compound & symmetry & method & volume [Å³ per atom] & lab value \\
\hline
AlInMo4C2 & P-6m2 & PET-OMat-S (machine-learned potential) & 14.1 & - \\
dizirconium silicide & I4/mmm & SevenNet-l3i5 (machine-learned potential) & 20.0 & Zr2Si (I4/mcm): volume 19.29 Å³/atom (diffraction) \\